{"formula": "beta-NNb2(10-10) surface", "case": "4.6 Å film", "xc": "PBEsol", "surface energy [J/m2]": 2.88}
{"formula": "AlGa2In3P6(100) surface", "sg": "C2, no. 5", "case": "18.0 Å film", "xc": "HSE06@PBE", "calculated bandgap [eV]": 1.86}
{"formula": "MgO6TaV", "sg": "Amm2, no. 38", "xc": "PBE", "remark": "doubtful: the cell isn't fully relaxed", "hole effective mass mh* harmonically averaged over directions [m_e]": 3.695, "formation energy referenced to the Amm2 phases of MgV2O6 and MgTa2O6 [meV/atom]": 10.31}
{"formula": "Sn4S6TeSe", "sg": "Pm", "xc": "PBE+D3(BJ)", "density [g cm⁻³]": 4.990, "average nearest-neighbor distance [Å]": 2.626, "lattice parameter along the a axis [Å]": 6.501, "unit-cell edge length b [Å]": 3.706, "c [Å]": 12.07, "conventional unit-cell parameter β [degrees]": 91.07}
{"formula": "silver subfluoride (Ag2F)", "case": "point defect V_F^{×}, 27-atom cell", "xc": "PBE", "average outward displacement of the defect's nearest neighbors [Å]": -0.027, "maximum host-atom displacement [Å]": 0.061}
{"formula": "LiFeAs", "sg": "P4/nmm", "case": "(100) surface, 5.7 Å film", "xc": "PBE", "average nearest-neighbor distance [Å]": 2.425, "separation of the film's two opposite outermost atomic planes [Å]": 3.954, "shortest interatomic contact [Å]": 2.305}
{"formula": "Nb2W3", "sg": "Fmmm, no. 69", "xc": "r2SCAN", "remark": "doubtful: it includes the strain energy of another functional's geometry", "ΔEf [eV/atom]": -0.04}
{"formula": "NbS2", "sg": "P42/mnm, no. 136", "xc": "LDA", "near-Fermi-level density of states (DOS, window half-width ≈ 0.2 eV) [states/eV per atom]": 0.505}
{"formula": "Al5GaP6", "sg": "Pm, no. 6", "case": "point defect Al_i^{×}, 24-atom cell, from the pure elements", "xc": "PBEsol", "defect formation energy [eV]": 3.09}
{"formula": "PtPdSi2", "sg": "Pmc21", "case": "(010) surface, 12.1 Å film", "xc": "PET-OMAD-S (machine-learned potential)", "surface energy [J/m2]": 2.12}
{"formula": "Pb4SO3", "case": "sheet", "xc": "LAK", "valence band maximum below the vacuum level [eV]": 4.30}
{"formula": "Al5GaN6", "sg": "P31m, no. 157", "xc": "PBEsol", "static dielectric constant κ": 8.9}
{"formula": "CoCuAl2", "sg": "Cmmm", "case": "Au substituting for Cu (next to 6 Al and 4 Co), 1 in 9", "xc": "LDA", "lattice parameter along the a axis [Å]": 4.950, "unit-cell edge length b [Å]": 8.451, "c [Å]": 7.960, "mean distance between the dopant and its 10 nearest neighbours [Å]": 2.512, "volumetric strain based on volume per atom [%]": 1.679}
{"formula": "tetragonal O3SrTi(100) surface", "case": "8.3 Å film", "xc": "HSE03", "calculated bandgap [eV]": 3.64, "measured": "bulk O3SrTi (perovskite, I4/mcm): band gap = 3.22 eV (single crystal, 8 K, photoluminescence)"}
{"formula": "GeSi2Sn", "sg": "P3m1, no. 156", "case": "point defect H_i^{×}, 36-atom cell, from the pure elements", "xc": "r2SCAN", "remark": "doubtful: it includes the strain energy of another functional's geometry", "defect formation energy [eV]": 1.08}
{"formula": "CGe3", "sg": "P-6m2, no. 187", "xc": "MACE-MPA-0 (machine-learned potential)", "ΔEf [eV/atom]": 0.51}
{"formula": "Hf4Co7Ge6", "sg": "Im-3m", "xc": "PBE", "near-Fermi-level density of states (DOS, window half-width ≈ 0.4 eV) [states/eV per atom]": 0.490}
{"formula": "CaF4Pb", "sg": "P21/m, no. 11", "xc": "PET-MAD-S 1.6 (machine-learned potential)", "ΔEf [eV/atom]": -3.39}
{"formula": "CNTi2", "sg": "R-3m, no. 166", "case": "point defect O_N, 1 in 7", "xc": "PBEsol", "near-Fermi-level density of states (DOS, window half-width ≈ 0.4 eV) [states/eV per atom]": 0.322}
{"formula": "Pb2STe(11-20) surface", "sg": "R-3m, no. 166", "case": "4.4 Å film", "xc": "r2SCAN", "electron affinity [eV]": 3.19}
{"formula": "Ta2WN3", "sg": "P-62m", "xc": "PBEsol", "elastic stiffness coefficient c33 [GPa]": 653.4, "elastic stiffness coefficient c44 [GPa]": 165.2}
{"formula": "Bi2Pb3Sb4Te12", "case": "2D form", "xc": "HSE06", "electron affinity [eV]": 4.32}
{"formula": "AlN(110) surface", "sg": "F-43m, no. 216", "case": "9.3 Å film", "xc": "r2SCAN+rVV10", "valence band maximum below the vacuum level [eV]": 5.88, "measured": "AlN (P63mc): ionisation energy = 9.5 eV (air-exposed epitaxial film, unchanged after sputter and anneal, synchrotron ARUPS)"}
{"formula": "TiFe", "case": "(110) film, about 12 Å thick, with Ru for the outermost Fe", "xc": "AM05", "near-Fermi-level density of states (DOS, window half-width ≈ 0.2 eV) [states/eV per atom]": 0.633}
{"formula": "rock salt LaSe(001) surface", "case": "18.3 Å film", "xc": "BLYP", "remark": "doubtful: it includes the strain energy of another functional's geometry", "surface energy [J/m2]": 0.36}
{"formula": "O4TiW(001) surface", "sg": "P2/c, no. 13", "case": "7.3 Å film", "xc": "MACE-MPA-0 (machine-learned potential)", "surface energy [J/m2]": 0.98}
{"formula": "Ga4AlIn3P8", "sg": "Pm", "xc": "HSE06", "calculated bandgap [eV]": 2.08}
{"formula": "SnGe2SiO8", "sg": "C2", "xc": "PBEsol", "calculated width of the largest electronic gap close to EF [eV]": 2.904, "calculated E_LUMO − E_HOMO [eV]": 2.904}
{"formula": "alpha-quartz GeO2", "sg": "P3221", "case": "(0001) surface, 7.6 Å film", "xc": "PBE+D3(BJ)", "remark": "doubtful: it includes the strain energy of another functional's geometry", "surface energy [J/m2]": 1.04}
{"formula": "Na3As-type Na3Sb", "case": "point defect O_i^{×}, 24-atom cell", "xc": "HSE06@PBE", "calculated width of the largest electronic gap close to EF [eV]": 1.006, "calculated E_LUMO − E_HOMO [eV]": 1.006, "measured": "undoped Na3Sb (α, P63/mmc): band gap = 1.1 eV"}
{"formula": "HfTa2Nb2C5", "sg": "Cm", "case": "(010) surface, 8.9 Å film", "xc": "PBEsol", "work function [eV]": 3.60}
{"formula": "Cd3Se4Zn", "sg": "I-42m, no. 121", "case": "2D form, 1 layer", "xc": "LDA", "electron band mass [m_e]": 0.32}